| crystal | space group | system | theory | remark | result | expt. |
|---|---|---|---|---|---|---|
| Pb$_2$GeSn | R-3m | - | PET-MAD-S 1.6 (machine-learned potential) | - | formation energy 0.17 eV per atom | - |
| Ga5P4Sb | Cm | on the lattice of Ga5As4Sb | MACE-MPA-0 (machine-learned potential) | - | lowest q = 0 optical phonon frequency ν$_{opt}$ (minus sign if imaginary) 65.91 1/cm | - |
| rhombohedral ZIS | - | +1.5% (0001) biaxial strain | LDA | without LO-TO splitting | top zone-centre optical mode 360 1/cm | - |
| LaTi$_2$Ni | P4/mmm | - | r2SCAN | - | density of electronic states g(E) within roughly 0.2 eV on either side of the Fermi level 1.311 states/eV per atom; intraband plasma frequency ω$_p$ (isotropic average) 3.915 eV; free-carrier plasma energy in the ab plane 4.084 eV; Drude plasma energy ħω_p along the c axis 3.552 eV; orientationally averaged ρλ figure of merit 10.03 10⁻¹⁶ Ω m²; product of resistivity and electron mean free path in the ab plane 9.548 10⁻¹⁶ Ω m² | - |
| LuAlB$_2$O$_6$ | R-3 | - | mBJ | - | calculated smallest valence-to-conduction band gap at the same k-point 8.093 eV | - |
| MgZn$_5$Te$_6$ | P3m1 | - | PET-OMAD-S (machine-learned potential) | - | formation energy -0.46 eV per atom | - |
| SrTlAlTeSe3 | Aem2 | - | PBEsol | - | volume per atom 30.1 Å³/atom | - |
| Pb$_2$SiO$_4$ (lead orthosilicate) | I4/mmm | - | MACE-MPA-0 (machine-learned potential) | - | formation energy -1.81 eV per atom | Pb2SiO4 (phase not stated): formation enthalpy = -1363.1 kJ/mol (298 K) |
| PSeCl | P2$_1$/m | - | optB88-vdW | without LO-TO splitting | top zone-centre optical mode 367 1/cm | - |
| TaCr$_2$ | Fd-3m | +2% [111] uniaxial strain, lateral dimensions fixed | LAK | - | density of electronic states g(E) within roughly 0.2 eV on either side of the Fermi level 0.797 states/eV per atom; strain energy 6.443 meV/atom; σ$_{uniaxial}$ (tensile > 0) 7.169 GPa | - |
| zinc-blende ZnS | - | +0.8% (110) biaxial strain | PBEsol | without LO-TO splitting | top zone-centre optical mode 275 1/cm | unstrained ZnS (F-43m): highest zone-centre phonon = 277 cm⁻¹ (Raman scattering at room temperature) |
| CsAlS$_2$ | C2/c | - | rev-vdW-DF2 | - | volume per atom 30.7 Å³/atom | - |
| Ni$_5$Sb | Cmmm | - | PBEsol | - | density of electronic states g(E) within roughly 0.4 eV on either side of the Fermi level 1.314 states/eV per atom | - |
| CaPdTe | F-43m | - | HSE06 | - | calculated VBM–CBM gap 0.79 eV | - |
| CoRh$_7$ | Fm-3m | - | HSE06 | not the ground state | formation energy -0.10 eV per atom | - |
| HfPtPdAg | I-4m2 | - | PBEsol | - | lowest q = 0 optical phonon frequency ν$_{opt}$ (minus sign if imaginary) 116.0 1/cm | - |
| BaPd$_2$P$_4$ | I4/mmm | - | PBEsol | - | volume per atom 19.4 Å³/atom | - |
| TiVSi | P4/nmm | +2% strain applied along the [100] axis | HSEsol | - | density of electronic states g(E) within roughly 0.2 eV on either side of the Fermi level 0.385 states/eV per atom; strain energy -2.054 meV/atom; σ$_{uniaxial}$ (tensile > 0) -1.393 GPa | - |
| NbSi$_5$C$_4$Ge$_2$ | P3m1 | - | PBEsol | - | density of electronic states g(E) within roughly 0.4 eV on either side of the Fermi level 0.310 states/eV per atom | - |
| TiPt3 | I4/mmm | on the lattice of TiAl3 | HSE12s | - | calculated VBM–CBM gap 0.00 eV | - |
| SnPtS$_2$Se$_2$ | C2/m | - | HSE06+D3(BJ) | - | calculated VBM–CBM gap 0.91 eV | - |
| Ca$_2$ZnNi$_2$ | Immm | +0.8% (100) biaxial strain | LDA | - | density of electronic states g(E) within roughly 0.2 eV on either side of the Fermi level 0.515 states/eV per atom | - |
| TaNi$_5$ | P-62m | -4.5% strain applied along the [0001] axis | r2SCAN+SOC | - | volume per atom 11.3 Å³/atom | - |
| Heusler TaCo$_2$Al | - | - | r2SCAN | without LO-TO splitting | top zone-centre optical mode 325 1/cm | - |